DFT results

1. Heusler NbNi2Ga [Fm-3m, no. 225]: r2SCAN DOS near E_F (about ±0.2 eV) 0.556 states/eV per atom, average Fermi velocity 3.599 10⁵ m/s
2. α-Zr [P63/mmc]: PW91 DOS near E_F (about ±0.2 eV) 1.013 states/eV per atom, average Fermi velocity 2.952 10⁵ m/s, unscreened plasma energy averaged over polarisation directions 4.141 eV, in-plane Drude plasma frequency 3.947 eV, bare c-axis plasma frequency ω_p,c 4.502 eV, ⟨ρλ⟩ (orientational average) 12.52 10⁻¹⁶ Ω m²
3. W2Nb [P-3m1, no. 164], in the unit cell of W2Mo: PBE DOS near E_F (about ±0.2 eV) 0.435 states/eV per atom, average Fermi velocity 8.320 10⁵ m/s
4. rock-salt ZrN [Fm-3m], +1% uniaxial strain along [110]: r2SCAN DOS near E_F (about ±0.2 eV) 0.326 states/eV per atom, average Fermi velocity 10.36 10⁵ m/s, unscreened plasma energy averaged over polarisation directions 8.847 eV, ⟨ρλ⟩ (orientational average) 6.737 10⁻¹⁶ Ω m², strain energy per atom 1.203 meV/atom, axial stress under uniaxial loading (tensile positive) 3.310 GPa; vs experiment: ZrN (Fm-3m): plasma energy = 7.35 eV (film, 295 K, Drude-Lorentz fit to published optical spectra)
5. fcc iridium [Fm-3m, no. 225], (001)-plane biaxial strain: +1.5%: PBEsol DOS near E_F (about ±0.2 eV) 0.922 states/eV per atom, average Fermi velocity 7.846 10⁵ m/s, unscreened plasma energy averaged over polarisation directions 10.55 eV, in-plane Drude plasma frequency 10.61 eV, bare c-axis plasma frequency ω_p,c 10.45 eV, ⟨ρλ⟩ (orientational average) 3.711 10⁻¹⁶ Ω m²; vs experiment: Ir (Fm-3m): product of resistivity and mean free path = 3.8 10⁻¹⁶ Ω m² (film, 295 K, by Fuchs' model, Fuchs-Sondheimer fit of resistivity against thickness)
6. TiRuAgGa [I-4m2]: r2SCAN DOS near E_F (about ±0.2 eV) 0.570 states/eV per atom, average Fermi velocity 4.042 10⁵ m/s, unscreened plasma energy averaged over polarisation directions 4.665 eV, in-plane Drude plasma frequency 4.858 eV, bare c-axis plasma frequency ω_p,c 4.254 eV, ⟨ρλ⟩ (orientational average) 11.06 10⁻¹⁶ Ω m²
7. NiAs-type nickel monoselenide: LDA DOS near E_F (about ±0.2 eV) 0.628 states/eV per atom, average Fermi velocity 4.212 10⁵ m/s
8. Ti2HfC3 [I4/mmm]: r2SCAN DOS near E_F (about ±0.2 eV) 0.121 states/eV per atom
9. PdTe2 [P-3m1], +1.6% biaxial strain in the (0001) plane, other dimensions held: PBE DOS near E_F (about ±0.2 eV) 0.469 states/eV per atom, average Fermi velocity 6.717 10⁵ m/s
10. zirconium monosulfide (ZrS) [P4/nmm, no. 129], +4.5% [100]/[001] shear strain: LDA DOS near E_F (about ±0.2 eV) 0.654 states/eV per atom
11. CaAl2Ga2 [P-3m1, no. 164]: PBEsol DOS near E_F (about ±0.2 eV) 0.464 states/eV per atom, unscreened plasma energy averaged over polarisation directions 5.082 eV, in-plane Drude plasma frequency 5.548 eV, bare c-axis plasma frequency ω_p,c 3.988 eV, ⟨ρλ⟩ (orientational average) 13.70 10⁻¹⁶ Ω m², basal-plane ρλ 11.57 10⁻¹⁶ Ω m²
12. PtCuAl3 [P3m1, no. 156], in the unit cell of CoCuAl3: PBEsol DOS near E_F (about ±0.2 eV) 0.197 states/eV per atom, unscreened plasma energy averaged over polarisation directions 5.663 eV, in-plane Drude plasma frequency 5.931 eV, bare c-axis plasma frequency ω_p,c 5.085 eV, ⟨ρλ⟩ (orientational average) 14.58 10⁻¹⁶ Ω m², basal-plane ρλ 13.41 10⁻¹⁶ Ω m²
13. WSiC2 [P-4m2, no. 115], in the unit cell of TiSiC2: LDA DOS near E_F (about ±0.2 eV) 0.462 states/eV per atom
14. CsCl-type InPd: PBEsol DOS near E_F (about ±0.2 eV) 0.351 states/eV per atom, average Fermi velocity 10.36 10⁵ m/s, unscreened plasma energy averaged over polarisation directions 7.790 eV, ⟨ρλ⟩ (orientational average) 8.887 10⁻¹⁶ Ω m²
15. IrSe2 [P42/mnm]: MS2 DOS near E_F (about ±0.2 eV) 1.136 states/eV per atom
16. NiAs-type SnCu: r2SCAN DOS near E_F (about ±0.2 eV) 0.317 states/eV per atom, average Fermi velocity 11.88 10⁵ m/s, unscreened plasma energy averaged over polarisation directions 8.280 eV, in-plane Drude plasma frequency 8.579 eV, bare c-axis plasma frequency ω_p,c 7.647 eV, ⟨ρλ⟩ (orientational average) 9.179 10⁻¹⁶ Ω m²
17. BaAu2 [P6/mmm, no. 191], (10-10)-plane biaxial strain: -1%: LDA DOS near E_F (about ±0.2 eV) 0.334 states/eV per atom, average Fermi velocity 6.120 10⁵ m/s
18. TaNbRu2 [P4/mmm]: r2SCAN DOS near E_F (about ±0.2 eV) 0.822 states/eV per atom, average Fermi velocity 4.090 10⁵ m/s, unscreened plasma energy averaged over polarisation directions 5.602 eV, in-plane Drude plasma frequency 5.774 eV, bare c-axis plasma frequency ω_p,c 5.239 eV, ⟨ρλ⟩ (orientational average) 8.271 10⁻¹⁶ Ω m²
19. CsCl-type rhodium aluminide: r²SCAN+SOC DOS near E_F (about ±0.2 eV) 0.263 states/eV per atom, average Fermi velocity 5.846 10⁵ m/s
20. rock salt zirconium(IV) carbide, under uniaxial strain of -1.5% in the [110] direction: PBE DOS near E_F (about ±0.2 eV) 0.150 states/eV per atom, average Fermi velocity 5.487 10⁵ m/s, unscreened plasma energy averaged over polarisation directions 3.144 eV, ⟨ρλ⟩ (orientational average) 32.33 10⁻¹⁶ Ω m², strain energy per atom 3.608 meV/atom, axial stress under uniaxial loading (tensile positive) -5.906 GPa
21. fcc metallic silver: LDA DOS near E_F (about ±0.2 eV) 0.255 states/eV per atom, average Fermi velocity 14.39 10⁵ m/s, modulus of rigidity (Hill average) 38.73 GPa, Hill Young's modulus E_H 106.3 GPa, elastic tensor component C11 166.3 GPa, elastic tensor component C12 125.1 GPa; vs experiment: shear modulus = 27 GPa (approximate), Young's modulus = 76 GPa (fcc, annealed), C11 = 120 GPa (fcc, single crystal, 298 K), C12 = 92 GPa (cubic, 298 K)
22. L10 PtZn: optB88-vdW DOS near E_F (about ±0.2 eV) 0.231 states/eV per atom, average Fermi velocity 11.03 10⁵ m/s
23. hcp elemental magnesium [P6_3/mmc, no. 194]: PBE DOS near E_F (about ±0.2 eV) 0.424 states/eV per atom, unscreened plasma energy averaged over polarisation directions 7.822 eV, in-plane Drude plasma frequency 7.560 eV, bare c-axis plasma frequency ω_p,c 8.323 eV, ⟨ρλ⟩ (orientational average) 9.503 10⁻¹⁶ Ω m², basal-plane ρλ 9.984 10⁻¹⁶ Ω m²
24. LaRu2Si2 [I4/mmm, no. 139]: r2SCAN DOS near E_F (about ±0.2 eV) 0.390 states/eV per atom, unscreened plasma energy averaged over polarisation directions 4.173 eV, in-plane Drude plasma frequency 3.369 eV, bare c-axis plasma frequency ω_p,c 5.434 eV, ⟨ρλ⟩ (orientational average) 17.05 10⁻¹⁶ Ω m², basal-plane ρλ 25.41 10⁻¹⁶ Ω m²
25. TaRu3 [Pm-3m, no. 221]: LDA DOS near E_F (about ±0.2 eV) 1.076 states/eV per atom, average Fermi velocity 4.925 10⁵ m/s
26. RhCuAl2 [P3m1, no. 156], in the unit cell of AgCuAl2: optB88-vdW (remark: doubtful) DOS near E_F (about ±0.2 eV) 0.545 states/eV per atom
27. Al2Cu [P-3m1, no. 164]: LDA DOS near E_F (about ±0.2 eV) 0.267 states/eV per atom, average Fermi velocity 9.537 10⁵ m/s
28. SrAl2Si2 [P-3m1, no. 164]: r2SCAN DOS near E_F (about ±0.2 eV) 0.090 states/eV per atom
29. ZnIn2 [Fm-3m, no. 225]: PBEsol DOS near E_F (about ±0.2 eV) 0.350 states/eV per atom, modulus of rigidity (Hill average) 13.14 GPa, Hill Young's modulus E_H 36.24 GPa, elastic tensor component C11 71.22 GPa, elastic tensor component C12 39.14 GPa, elastic tensor component C44 11.50 GPa
30. fcc aluminium, under uniaxial strain of -2% in the [001] direction: PBEsol DOS near E_F (about ±0.2 eV) 0.403 states/eV per atom, average Fermi velocity 14.33 10⁵ m/s, unscreened plasma energy averaged over polarisation directions 12.42 eV, in-plane Drude plasma frequency 12.49 eV, bare c-axis plasma frequency ω_p,c 12.27 eV, ⟨ρλ⟩ (orientational average) 5.072 10⁻¹⁶ Ω m²; vs experiment: unstrained Al (Fm-3m): plasma energy = 14.8 eV, plasma energy = 14.9 eV, plasma energy = 15.3 eV (Drude fit to optical data), product of resistivity and mean free path = 7.6 10⁻¹⁶ Ω m² (single crystal, by Fuchs' model, residual resistivity against thickness)
31. TaWMoN3 [P3m1, no. 156]: optB86b-vdW DOS near E_F (about ±0.2 eV) 0.465 states/eV per atom
32. B2 ZrRu [Pm-3m], at 6 GPa: PBE DOS near E_F (about ±0.2 eV) 0.308 states/eV per atom, average Fermi velocity 6.920 10⁵ m/s, unscreened plasma energy averaged over polarisation directions 4.940 eV, ⟨ρλ⟩ (orientational average) 15.74 10⁻¹⁶ Ω m²